Calculated properties

## ordered Hf0.75Zr0.25O2 (Pmm2), neutral hafnium vacancy (VHf) (site 2 of 2), 24-site supercell, all Δμ = 0 relative to the elemental phases
SevenNet-l3i5 (machine-learned potential) results
E_f: 16.37 eV

## SnGe2C (R3m), silicon substituting for germanium (SiGe) (next to 3 Ge and 1 Sn), sublattice concentration 1/14
PET-OMat-S (machine-learned potential) results
energy of substitution: -0.02 eV

## lead metaantimonate (P-31m)
DFT-PBEsol results
calculated widest DOS gap near the Fermi level E_F: 1.911 eV
calculated highest occupied to lowest unoccupied eigenvalue gap: 1.911 eV
measured: optical gap = 3.54 eV (taking the edge as indirect, at an unstated temperature, by diffuse reflectance, on a powder)

## nickel monosilicide (Pmmn), zinc substituting for nickel (ZnNi), 6.25% Zn-doped, under +0.75% (001) epitaxial strain
DFT-PBE results
lattice constant a: 3.055 angstrom
lattice constant b: 3.296 angstrom
c: 4.729 angstrom
⟨d⟩ from the doped site to its 10 NNs: 2.559 angstrom
change in cell volume per atom: 0.619 %

## titanium tribromide (R-3), sheet, 1-layer slab
r2SCAN+rVV10 results
largest single-site spin moment (m_max): 0.891 μB

## Hg2ZnSeTe2 (Imm2)
DFT-PBEsol results
remark: doubtful
VRH shear modulus G: 16.39 GPa
Hill-averaged Young's modulus: 44.18 GPa
Poisson's ratio from the Hill-averaged bulk and shear moduli: 0.348
speed of sound (longitudinal, polycrystalline): 3.095 km s⁻¹
transverse elastic wave velocity in the polycrystal: 1.494 km s⁻¹
Debye temperature from elastic constants: 160.6 K

## W2MoS5Se (Cm)
PET-OMat-S+D3(BJ) (machine-learned potential) results
volume: 17.9 Å³/atom

## rhombohedral cesium germanium bromide (R3m), indium substituting for germanium (InGe), sublattice concentration 1/7
DFT-PBEsol results
energy of substitution: -0.11 eV